Computed values

Na2ZnSiO4 in Pc; DFT (r2SCAN); net spin moment 0.00 Bohr magnetons per atom
Sr₃Ru₂O₉ in P1̄; DFT (r2SCAN); cell volume per atom 14.3 Å^3/atom
trirutile Bi₂MgO₆; Boltzmann equation in r²SCAN; relative coherence contribution to the lattice thermal conductivity at room temperature (r2SCAN) 1.83 %; κL,max/κL,min at room temperature (r2SCAN, BTE) 1.04; smallest principal value of the lattice thermal conductivity tensor at room temperature from the Boltzmann transport equation with r²SCAN 13.26 W/mK; average frequency-normalised phonon broadening at room temperature at the r2SCAN level 1.2 %; orientation-averaged phonon thermal conductivity at room temperature from r²SCAN Boltzmann transport calculations 13.44 W/mK
AcBN₂ in P1̄; DFT (r2SCAN); ε∞ (r2SCAN) 5.77
GeO in P2₁2₁2₁; r²SCANh; total (electronic + ionic) dielectric constant 12.8
tetragonal Mo₅Si₃; r²SCAN+rVV10; elastic shear modulus 134 GPa; tensile modulus 344 GPa [lab value: shear modulus 126 GPa (single crystal, average of single-crystal elastic constants), Young's modulus 323 GPa (single crystal, average of single-crystal elastic constants)]
Cu₂ZnSiTeSe₃ in Cm; AMSET without the carriers' screening of phonons (r²SCAN's bands fitted to HSE06's, with spin-orbit coupling); fraction of electron scattering due to polar phonons in the pure crystal at 600 K 92 %; best-to-worst-axis S²σ ratio at 600 K from AMSET, at the electron concentration that maximizes the best-axis S²σ 2.2; AMSET-calculated best-axis power factor (PF) at 600 K, maximized over electron concentration 16.8 μW/(cm K²); electrical conductivity at an electron concentration of 10¹⁹ cm⁻³ and 600 K (AMSET) 246 S/cm; electron drift mobility μ computed using AMSET at a carrier density of 10¹⁹ cm⁻³ and 600 K 153 cm²/(V s)
HfMnSi (210) in Pnma; DFT (r2SCAN); surface energy per unit area 1.98 J/m^2